Calculated properties

DFT (PBEsol) predicts that the Co-Fe-Pd compound Co4Fe3Pd [P-6m2] has a formation energy from the elements of 0.1 eV/atom.
HSE06 hybrid DFT predicts that Ru2IrO6 (ruthenium iridium oxide) [P-3m1] has a formation energy from the elements of -0.7 eV/atom.
r2SCAN meta-GGA predicts that the Mo-Rh-Pt compound Mo4RhPt [F-43m] has a formation energy from the elements of 0.2 eV/atom.
PET-OMAD-S (machine-learned potential) predicts that Y2SnTe4 (yttrium tin telluride) [P1] (P1 ordering) has a formation energy from the elements of -1.1 eV/atom.
MACE-MPA-0 (machine-learned potential) gives Cu3AsS3Se [Cm] a formation energy from the elements of -0.2 eV/atom.
r2SCAN meta-GGA predicts that Sn3Pb4Se2Te5 [R3m] (remark: doubtful: it includes the strain energy of another functional's geometry) has a formation energy from the elements of -0.4 eV/atom.
rVV10 gives Nb2WReTe8 (niobium tungsten rhenium telluride) [Pmm2] a formation energy from the elements of -0.1 eV/atom.
LAK predicts that KLaCl4 (potassium lanthanum chloride) [P4/mmm] has a formation energy from the elements of -2.7 eV/atom.
DFT (PBEsol) gives TiCo4Al3 [I4/mmm] a formation energy from the elements of -0.6 eV/atom.
DFT (PBEsol) gives ZrIr2Si (zirconium iridium silicide) [Cmcm] a formation energy from the elements of -1.0 eV/atom.
r2SCAN meta-GGA gives SnAgCs2Br5Cl [I4mm] a formation energy from the elements of -1.4 eV/atom.
DFT (PBEsol) predicts that SrCaY4O8 (strontium calcium yttrium oxide) [F-43m] has a formation energy from the elements of -3.4 eV/atom.
MACE-MPA-0 (machine-learned potential) gives Nb2Mo3 [C2/m] a formation energy from the elements of -0.1 eV/atom.
PET-MAD-S 1.6+D3(BJ) (machine-learned potential) predicts that RbCdInCl6 [P312] has a formation energy from the elements of -1.7 eV/atom.
DFT-LDA gives the Fe-Co-Ni compound Fe3Co3Ni4 [P3m1] (remark: doubtful: it includes the strain energy of another functional's geometry) a formation energy from the elements of 0.0 eV/atom.
DFT-LDA gives In7PAs4Sb2 [R3m] (remark: doubtful: it includes the strain energy of another functional's geometry) a formation energy from the elements of -0.1 eV/atom.
LAK gives AgCuBi2O2Se2 [P-4m2] a formation energy from the elements of -0.7 eV/atom.
PET-OMat-S (machine-learned potential) predicts that Sn3NbS3Se5 [Pm] (remark: doubtful: it includes the strain energy of another functional's geometry) has a formation energy from the elements of -0.4 eV/atom.
r2SCAN meta-GGA gives AlBiS2 [P2/c] a formation energy from the elements of -0.9 eV/atom.
r²SCAN+rVV10 gives NbOCl2 (niobium oxide dichloride) [C2/m] a formation energy from the elements of -2.1 eV/atom. In experiments on NbOCl2 (C2), the formation enthalpy is -185 kcal/mol (298 K).
r2SCAN meta-GGA predicts that VCo3Se6 (vanadium cobalt selenide) [R-3] has a formation energy from the elements of -0.5 eV/atom.
WC gives Au5Zn4Ge (gold zinc germanide) [P4/mmm] (remark: doubtful: it includes the strain energy of another functional's geometry) a formation energy from the elements of -0.1 eV/atom.
DFT (PBEsol) gives Mg2TaS3 (magnesium tantalum sulfide) [P-3m1] a formation energy from the elements of -1.1 eV/atom.
rev-vdW-DF2 predicts that the Fe-Pt-Pd-Ni compound Fe7Pt3PdNi3 [P4mm] (remark: doubtful: it includes the strain energy of another functional's geometry) has a formation energy from the elements of -0.1 eV/atom.
optB88-vdW predicts that IrGe (iridium germanide) [P6_3/mmc] has a formation energy from the elements of -0.2 eV/atom. Experimentally, IrGe (Pnma) has a formation enthalpy of -66.21 kJ/mol (direct synthesis calorimetry).
PET-OMAD-S (machine-learned potential) predicts that the Ca-Al-Ga compound Ca2Al3Ga5 [Pm] has a formation energy from the elements of -0.3 eV/atom.
DFT (PBEsol) gives the Ag-Cu compound AgCu5 [P-62m] a formation energy from the elements of 0.1 eV/atom.
rVV10 gives NbMnSe5 (niobium manganese selenide) [P2_1/m] (remark: not the ground state) a formation energy from the elements of -0.5 eV/atom.
PET-MAD-S 1.6 (machine-learned potential) predicts that AuAlS2 (gold aluminum sulfide) [R3m] has a formation energy from the elements of -0.7 eV/atom.
DFT (PBEsol) gives the Mn-Fe-Pt-Pd compound MnFe2PtPd2 [C2/m] a formation energy from the elements of -0.1 eV/atom.
DFT-LDA predicts that Cd3Mg2S4Te [R3m] (remark: doubtful: it includes the strain energy of another functional's geometry) has a formation energy from the elements of -0.9 eV/atom.
r2SCAN meta-GGA gives TiCo4Ge3 (titanium cobalt germanide) [I4/mmm] (remark: doubtful) a formation energy from the elements of -0.2 eV/atom.